{"compound": "orthorhombic ordered Zr2Al0.5In0.5", "space_group": "Pmma, no. 51", "method": "r²SCAN", "volume [Å³/atom]": 21.5}
{"compound": "Hf2ZrSnS8", "space_group": "P1", "system": "at 0.5 GPa", "method": "rev-vdW-DF2", "volume [Å³/atom]": 22.2}
{"compound": "ScMn2Sn2", "space_group": "I4/mmm", "method": "MACE-MPA-0 (machine-learned potential)", "remark": "not the ground state", "volume [Å³/atom]": 19.9}
{"compound": "4H-tin disulfide", "system": "[11-20] axis strained uniaxially by +1%", "method": "HSE06+D3", "volume [Å³/atom]": 23.5}
{"compound": "cubic Ga4LaCa", "space_group": "F-43m, no. 216", "method": "PBEsol", "volume [Å³/atom]": 20.5}
{"compound": "ZnP2", "space_group": "R3m", "system": "+0.5% biaxial strain in the (11-20) plane", "method": "BEEF-vdW", "volume [Å³/atom]": 16.7, "measured": "unstrained ZnP2 (P43212): volume 19.82 Å³/atom (diffraction)"}
{"compound": "rhombohedral ScBaB2O6", "space_group": "R-3, no. 148", "system": "[1-100] axis strained uniaxially by +2%", "method": "SevenNet-0 (machine-learned potential)", "volume [Å³/atom]": 13.7}
{"compound": "FeCo3", "space_group": "P63/mmc", "method": "r²SCAN", "volume [Å³/atom]": 11.1}
{"compound": "monoclinic In4Al2Ba3", "space_group": "C2/m, no. 12", "method": "PBEsol", "volume [Å³/atom]": 31.0}
{"compound": "monoclinic Sn2NiCu4Ag", "space_group": "Pm, no. 6", "system": "+1% (010) biaxial strain", "method": "r²SCAN", "volume [Å³/atom]": 14.8}
{"compound": "Nb7Mo", "space_group": "P4/mmm", "system": "+0.75% biaxial strain in the (110) plane", "method": "PET-MAD-S 1.6 (machine-learned potential)", "volume [Å³/atom]": 18.0}
{"compound": "Co4Al3Ge", "space_group": "P4/mmm", "system": "at 10 GPa", "method": "PBEsol", "volume [Å³/atom]": 10.9}